VAg₃O₄ in I4̄2m, no. 121 was studied in r²SCAN+rVV10, where its net magnetization equals 0.00 μB/atom.
Ba4PbBi3O12 in P-1 was studied in r²SCAN, from the Fermi surface, where its mean plasma frequency equals 2.46 eV.
As measured, TeO2 (alpha-TeO2 (paratellurite), P41212) has a smallest direct gap of 3.79 eV (powder, diffuse reflectance spectroscopy). As measured, TeO2 (amorphous) has an optical gap of 3.79 eV (bulk glass). Within HSE06, gamma-TeO₂ in P2₁2₁2₁, no. 19 is found to have a calculated direct gap E_g^dir of 4.47 eV and a calculated electronic band gap E_g with SOC included of 4.11 eV.
The (010) surface of Cu2GeTeS2 in Imm2 was studied in r²SCAN+rVV10, where its surface energy σ equals 0.57 J/m2.
Within r2SCAN, La₂CCl in R3̄m, no. 166 is found to have a net magnetization of 0.00 μB/atom.
La2ZnO4 in Pnma was studied in r²SCAN with the gap of HSE06, with independent particles, where its max. principal RI (λ = 532 nm) equals 1.97.
Within r2SCAN, Sc₄SbS₂ in C2/m, no. 12 is found to have a G of 39 GPa and a Young's modulus E of 98 GPa.
Within r2SCAN, Nb5W3 in R-3m is found to have an atomic volume of 17.1 Å³ per atom.
La6MoO12 in R-3 was studied in HSE06, where its net magnetization equals 0.00 μB/atom.
FeCo2Ni8 in C2/m was studied in r2SCAN, where its atomic volume equals 10.7 Å³ per atom.
MnLaSrSbO₆ in Pc, no. 7 was studied in r2SCAN, where its atomic volume equals 13.2 Å³ per atom.
Sc₈As₄S₃ in C2/m, no. 12 was studied in r2SCAN, where its minimum over directions of the r2SCAN phonon-limited resistivity ρ at room temperature equals 42.42 uOhm cm.